Ga5P4Sb (010) (space group Cm), 5.9 Å thick by r²SCAN -> computed smallest direct gap 0.882 eV
AsP3 (space group Cm), sheet, number of layers: 4 by r2SCAN+D3(BJ) -> computed smallest direct gap 0.448 eV
InSe2Y (space group R3m) by HSE06 -> computed smallest direct gap 2.336 eV, hole effective mass (harmonic mean over directions) 0.238 mₑ
SiGe (space group P-6m2) by r²SCAN -> computed smallest direct gap 0.818 eV
Be2N2Sr (100) (space group I4/mcm), 11.2 Å thick by PBEsol -> computed smallest direct gap 1.768 eV
P4Pd2Sr (100) (space group I4/mmm), 13.8 Å thick by HSE06 (remark: doubtful) -> computed smallest direct gap 0.628 eV
KAuCdS2 (space group P2/c), (010) surface, 10.7 Å film by SCAN+rVV10 -> computed smallest direct gap 2.635 eV
RbAu3Si (space group R3m) by r²SCAN -> computed smallest direct gap 0.245 eV
As3Ga6P2Sb (010) (space group Cm), 17.9 Å thick by LDA -> computed smallest direct gap 0.801 eV
Sc2BiSe (space group R3m), (11-20) surface, 7.8 Å film by HSE06 -> computed smallest direct gap 0.432 eV
As3Ba (001) (space group P21/c), 8.5 Å thick by HSE06 -> computed smallest direct gap 0.900 eV
As2Se3 (arsenic selenide) (space group C2/m), sheet, number of layers: 2 by PBEsol+D3(BJ) -> computed smallest direct gap 0.795 eV; vs measured: bulk As2Se3 (phase not stated): smallest direct gap = 2.0 eV (single crystal, 300 K, optical absorption)
LiLuTe2 (11-20) (space group R-3m), 6.3 Å thick by LDA -> computed smallest direct gap 0.672 eV
Fr3IO (10-10) (space group P63/mmc), 21.1 Å thick by TM -> computed smallest direct gap 1.339 eV
B2Ga3P3Sb2 (11-20) (space group R3m), 3.8 Å thick by PBEsol -> computed smallest direct gap 1.195 eV
CsCuSe (100) (space group Cmcm), 8.2 Å thick by HSE06 -> computed smallest direct gap 1.256 eV
AsCaLi, (001) film, approximately 8 Å thick by HISS -> computed smallest direct gap 1.341 eV
CsGeBiBr6 (space group P312), (11-20) surface, 10.9 Å film by HSE06 -> computed smallest direct gap 3.564 eV
AgSCO3F3 (space group R-3), sheet, 1 layer by r2SCAN+D3(BJ) -> computed smallest direct gap 3.906 eV
Mg2SSe4Zn3 (010) (space group Imm2), 8.1 Å thick by PBEsol -> computed smallest direct gap 2.110 eV
In2S3 (indium(III) sulfide) (space group R-3c), (11-20)-oriented surface, 13.1 Å thick by LDA -> computed smallest direct gap 0.389 eV; vs measured: bulk In2S3 (β, tetragonal, spinel type, I41/amd): smallest direct gap = 2.03 eV
Cs2HgK2Sb2 (space group R-3m) by r²SCAN -> computed smallest direct gap 1.203 eV
Cd2OSe (space group Cmc21), (100) surface, 5.6 Å film by PBEsol -> computed smallest direct gap 0.921 eV
S2Sb (space group C2/m) by HSE06+D3 -> computed smallest direct gap 2.250 eV
BeS2Zn (11-20) (space group Cm), 3.6 Å thick by WC -> computed smallest direct gap 3.962 eV
Pb4SSnTe4 (010) (space group Cm), 9.1 Å thick by HSE03 -> computed smallest direct gap 1.204 eV
Ag2HgI4 (silver mercury iodide) (space group I-42m), (101)-oriented surface, 5.7 Å thick by GW (G₀W₀@PBE) -> computed smallest direct gap 4.093 eV; vs measured: Ag2HgI4 (I-4): band gap = 2.45 eV (nanostructure, diffuse reflectance)
Ag2SrTe2 (11-20) (space group P-3m1), 11.6 Å thick by HISS -> computed smallest direct gap 2.217 eV
CsLaTe2 (space group R-3m), (11-20) surface, 11.7 Å film by HSE06 -> computed smallest direct gap 2.046 eV
AgFPbSe (space group P4/nmm) by LDA -> computed smallest direct gap 1.411 eV
SrSnS2 (space group Cm), (010) surface, 8.8 Å film by GW (G₀W₀@PBE) -> computed smallest direct gap 1.913 eV
Zr2N2Se (space group P63/mmc), (10-11) surface, 12.2 Å film by LDA -> computed smallest direct gap 1.172 eV